BiSbTe3 (R3m), two-dimensional crystal, 1-layer slab; LDA; mh* (harmonic average over directions) 0.356 m0
Sn2CSi (P3m1), (11-20) surface, 5.9 Å thick; GGA-PBE; surface energy per unit area 0.70 J/m²
Cd3Zn3S2Te4 (P3m1), neutral S interstitial, 36-atom cell, from the pure elements; PBE+D3(BJ) (remark: doubtful: it includes the strain energy of another functional's geometry); formation energy 0.96 eV
CoIrSi4 (R-3m), (11-20) surface, 5.8 Å thick; GGA-PBE; mean nearest-neighbour distance 2.311 Å; slab thickness between the outermost nuclei 3.843 Å; minimum atomic pair distance r_min 2.253 Å
alpha-MgH2 (P42/mnm), In substituting for Mg, 1 in 16; mBJ; total spin moment per cell 0.999 μB; largest local spin magnetic moment μ_spin 0.369 μB
ordered Ge1.5Si1.5N4 (Pm), neutral nitrogen-site vacancy (site 6 of 8), periodic cell with 28 atoms; GGA-PBE (remark: doubtful); total spin moment per cell 0.169 μB; largest local spin magnetic moment μ_spin 0.036 μB
zinc-blende InP, (110) surface, 10.5 Å thick; GGA-PBE; mean nearest-neighbour distance 2.556 Å; slab thickness between the outermost nuclei 8.866 Å; minimum atomic pair distance r_min 2.534 Å
Cd3ZnSe2Te2 (P3m1), (11-20) surface, 6.7 Å film; GGA-PBE; CBM depth below vacuum 3.87 eV
CrTiSe2 (P-3m1), (11-20) surface, 5.4 Å thick; GGA-PBEsol; mean nearest-neighbour distance 2.479 Å; slab thickness between the outermost nuclei 3.842 Å; minimum atomic pair distance r_min 2.428 Å
Mo3NaSe3 (P63/m), (0001) surface, 11.3 Å thick; GGA-PBEsol; vacuum work function 4.60 eV
K4Cl3Br (R-3m), Ba substituting for K (next to 6 Cl), under +1% of biaxial strain in the (0001) plane ({111} on the underlying cubic axes), 1 in 16; GGA-PBEsol; lattice parameter along the a axis 4.511 Å; c-axis lattice parameter 44.35 Å; average distance from the impurity site to the 6 nearest atoms 3.060 Å; ΔV_atom/V_atom 2.281 %
ZnSiO3 (C2/m); rigid-ion Morse (force field) (remark: doubtful: it relaxed to a cell whose proportions differ from the given one's by over 8%); cell volume per atom 10.8 Å³/atom [lab value: ZnSiO3 (C2/c): volume = 11.05 Å³/atom (diffraction)]
ordered Ge0.875Si0.125 (R3), arsenic replacing silicon, site fraction 1/4; GGA-PBEsol; lattice parameter along the a axis 9.777 Å; c-axis lattice parameter 6.013 Å; average distance from the impurity site to the 4 nearest atoms 2.524 Å; ΔV_atom/V_atom 0.879 %
TaTiO4 (Cmmm); LAK; density of electronic states g(E) within roughly 0.4 eV on either side of the Fermi level 0.413 states/eV per atom; spin polarization P close to the Fermi level 75.36 %; largest local spin magnetic moment μ_spin 0.564 μB
GaIn2Sb3 (I-4m2), (100) surface, 9.2 Å thick; GGA-PBE; mean nearest-neighbour distance 2.773 Å; slab thickness between the outermost nuclei 7.545 Å; minimum atomic pair distance r_min 2.677 Å
VF3 (R-3c); HSE06; largest local spin magnetic moment μ_spin 1.871 μB
WVGe2Si2 (P4/mmm), (110) surface, 9.1 Å thick; r²SCAN; mean nearest-neighbour distance 2.536 Å; slab thickness between the outermost nuclei 7.156 Å; minimum atomic pair distance r_min 2.384 Å
TiVO4 (Cmmm); GGA-PBEsol; cell volume per atom 10.0 Å³/atom
Cu2Pd5 (C2/m), (100) surface, 5.5 Å thick; MEAM (force field); surface energy per unit area 1.34 J/m²
zinc-blende CdTe (F-43m), (110) surface, 9.4 Å film; revPBE; theoretical band gap 1.54 eV [lab value: bulk CdTe (F-43m): band gap = 1.56 eV (bulk)]
CaSr2F6 (P-3m1); PW91; mh* (harmonic average over directions) 3.181 m0
Ta, (110) slab, approx. thickness 14 Å, W instead of the outermost Ta; GGA-PBE; density of electronic states g(E) within roughly 0.2 eV on either side of the Fermi level 1.148 states/eV per atom
Fe2CaPAs (I4mm); GGA-PBEsol; cell volume per atom 14.8 Å³/atom
ScAlN2 (P4/mmm), neutral Al vacancy, 32-atom cell; LDA; largest local spin magnetic moment μ_spin 0.075 μB
CdTeMoO6 (P-421m), sheet, 2 layers; HSE06@PBE; theoretical band gap 4.50 eV [lab value: bulk CdTeMoO6 (tetragonal, P-421m): band gap = 3.59 eV]
AlN (F-43m); GGA-PBE; theoretical smallest direct gap 4.354 eV [lab value: AlN (F-43m): smallest direct gap = 5.93 eV (film, spectroscopic ellipsometry)]
SnZnCu2Se2S2 (P1); rev-vdW-DF2; cell volume per atom 22.2 Å³/atom
SnSi5C6 (Pm); LAK (remark: doubtful: it includes the strain energy of another functional's geometry); formation energy -0.03 eV per atom
ZnSrBaAs2 (P3m1); LDA; theoretical band gap 0.00 eV
OsO2 (P42/mnm); GGA-PBEsol; cell volume per atom 10.6 Å³/atom [lab value: volume = 10.75 Å³/atom (diffraction)]
Mn2CrO6 (Cmce); MACE-MPA-0+D3(BJ) (machine-learned potential); cell volume per atom 12.0 Å³/atom
W3Ge2Si4 (C2/m), (001) surface, 9.0 Å thick; GGA-PBEsol; vacuum work function 4.20 eV